Task: estimate the PBEsol result for the PbSiGe2 (11-20) surface (P3m1, No. 156) (8.3 Å thick).
Answer: IP 4.55 eV

Task: estimate the PBE result for the (100) surface of Au4N3F3 (C2) (9.0 Å film).
Answer: IP 6.03 eV

Task: estimate the vdW-DF result for the magnesium metasilicate (100) surface (C2/m, No. 12) (6.2 Å thick).
Answer: IP 7.86 eV

Task: estimate the PBE0@PBE result for the (11-20) surface of Mg3ZnO4 (P3m1) (4.8 Å film).
Answer: IP 7.12 eV

Q: What does PBE give for Ga substituting for In in a sheet of BiInSe3 (under -0.8% of biaxial strain in its plane, 1 in 7) (remark: doubtful)?
A: The IP is 5.95 eV.

Task: estimate the PBE result for the ordered In0.4Ga0.6As (100) surface (I-4m2, No. 119) (6.2 Å thick).
Answer: IP 4.72 eV

Q: What does r²SCAN give for the ordered In0.25Ga0.5Al0.25P (010) surface (Cm, No. 8) (5.9 Å thick)?
A: The IP is 5.85 eV.

Q: What does LDA give for the ordered Mg0.5Zn0.5F2 (100) surface (Cmmm, No. 65) (12.9 Å thick)?
A: The IP is 9.23 eV.

Task: estimate the RPBE result for the Al4SiO8 (001) surface (C2/m, No. 12) (22.1 Å thick).
Answer: IP 6.40 eV

Task: estimate the PBE result for the BiSb3S2Te4 (010) surface (Cm, No. 8) (6.3 Å thick).
Answer: IP 4.73 eV

Q: What does LDA give for the (11-20) surface of Al2PAs (P3m1) (4.0 Å film)?
A: The IP is 5.92 eV.

Task: estimate the r²SCAN result for the InGaNAs (11-20) surface (P3m1, No. 156) (7.5 Å thick).
Answer: IP 5.29 eV

Q: What does HSE06@PBE give for an isolated sheet of WSeTe (Pnma, No. 62) (2-layer)?
A: The IP is 4.84 eV.

Q: What does LAK give for the Li4AgCl5 (100) surface (I4/mmm, No. 139) (7.5 Å thick)?
A: The IP is 6.63 eV.

Task: estimate the HSE06 result for the zinc telluride (110) surface (F-43m, No. 216) (6.4 Å thick).
Answer: IP 5.64 eV
In the lab, the (110) surface of ZnTe (F-43m) shows an ionisation energy of 5.75 eV ((110) face).

Task: estimate the PBEsol result for the CaTiO2Te (11-20) surface (P3m1, No. 156) (7.3 Å thick).
Answer: IP 4.19 eV

Task: estimate the PBE result for the (010) surface of SnGeO4 (P21/c) (4.7 Å film).
Answer: IP 8.16 eV

Task: estimate the PBE result for the alumina (100) surface (Pbcn, No. 60) (7.1 Å thick).
Answer: IP 6.08 eV

Task: estimate the HSE06 result for the (10-10) surface of wurtzite CdO (P63mc) (15.7 Å film).
Answer: IP 6.37 eV

Q: What does PBEsol give for the ordered Ga0.5Al0.5P (11-20) surface (R3m, No. 160) (5.8 Å thick)?
A: The IP is 5.58 eV.

Task: estimate the PBE0@PBE result for an isolated sheet of gallium(II) sulfide (R3m, No. 160) (1 monolayer).
Answer: IP 7.21 eV
Measurements on GaS (P63/mmc) find an ionisation energy of 6.5 eV.

Task: estimate the PBE+rVV10L result for an isolated sheet of ordered GaTe0.5Se0.5 (R3m, No. 160) (1 monolayer) (remark: doubtful).
Answer: IP 5.09 eV

Task: estimate the HSEsol result for the ordered In0.5Ga0.5S (100) surface (Pmn2_1, No. 31) (3.8 Å thick).
Answer: IP 6.16 eV

Task: estimate the PBEsol result for the KAg2AsO4 (100) surface (I-42m, No. 121) (11.8 Å thick).
Answer: IP 5.18 eV